Calculated properties

compound & symmetry & case & functional & result & expt. \\
\hline
KLiO & Cmce & +2.25% shear strain between [100] and [010] & evGW0@r²SCAN & calculated smallest direct gap 5.075 eV & - \\
Zn$_{4}$CaO$_{5}$ & I4/mmm, No. 139 & - & r²SCAN+D3(BJ) & calculated smallest direct gap 2.251 eV & - \\
GaNa$_{2}$F$_{5}$ & P4/mmm, No. 123 & - & HISS & calculated smallest direct gap 8.655 eV & - \\
ZnCdS$_{2}$ & P$\bar{4}$m2, No. 115 & - & DFT-HSE06 & calculated smallest direct gap 2.562 eV & - \\
In$_{2}$KCsO$_{2}$ & Cm, No. 8 & shear strain of +3.6% between the [001] and [010] directions & TASK & calculated smallest direct gap 2.634 eV & - \\
Zn$_{3}$HgS$_{2}$Se$_{2}$ & Pmm2, No. 25 & - & PBE0 & calculated smallest direct gap 2.315 eV & - \\
Cs3Ag2Br & P4/mmm & on the lattice of Cs3Ag2I & DFT-HSE06 & calculated smallest direct gap 1.362 eV & - \\
scheelite-type VYO$_{4}$ & - & -1% (100) biaxial strain & DD-RSH-CAM & calculated smallest direct gap 5.792 eV & unstrained VYO4 (I41/amd): optical gap 4.0 eV (absorption edge, approximate) \\
hexagonal ZnTe & P6$_{3}$mc, No. 186 & at 2 gigapascals & HSEsol & calculated smallest direct gap 2.317 eV & ZnTe (P63mc): band gap 2.3 eV (nanostructure, micro-photoluminescence of single nanowires at room temperature) \\
CdI2-type HfSe$_{2}$ & - & at 1 gigapascals & r²SCAN0 & calculated smallest direct gap 3.031 eV & HfSe2 (1T, P-3m1) at ambient pressure: smallest direct gap 2.02 eV (reflectivity) \\
TaKN$_{2}$ & I$\bar{4}$2d, No. 122 & - & DFT-HSE06 & calculated smallest direct gap 3.651 eV & TaKN2 (Pbca): band gap 2.5 eV (powder, diffuse reflectance) \\
GeC$_{2}$N$_{4}$ & Pn$\bar{3}$m, No. 224 & keeping the SiC$_{2}$N$_{4}$ lattice & GLLB-SC & calculated smallest direct gap 7.779 eV & - \\
NaGeO$_{6}$I & P312, No. 149 & -2% (0001) biaxial strain & DFT-HSE06 & calculated smallest direct gap 5.287 eV; E(ε) − E(0) 11.19 meV per atom; mean in-plane normal stress in the tension-positive convention -7.248 GPa & - \\
In$_{2}$CuAgSe$_{4}$ & I$\bar{4}$, No. 82 & shear strain of +3% between the [001] and [100] directions & HISS & calculated smallest direct gap 1.310 eV; E(ε) − E(0) 2.119 meV per atom; shear stress 0.868 GPa & In2CuAgSe4 (alloy, I-42d): band gap 1.09 eV (film, 300 K, optical transmission) \\
PbSrSe$_{2}$ & R$\bar{3}$m, No. 166 & keeping the BaPbSe$_{2}$ lattice & DFT (LDA) & calculated smallest direct gap 1.300 eV & - \\
AlGaN$_{2}$ & P3m1, No. 156 & +1.2% (10$\bar{1}$0) biaxial strain & DFT-HSE06 & calculated smallest direct gap 3.984 eV & - \\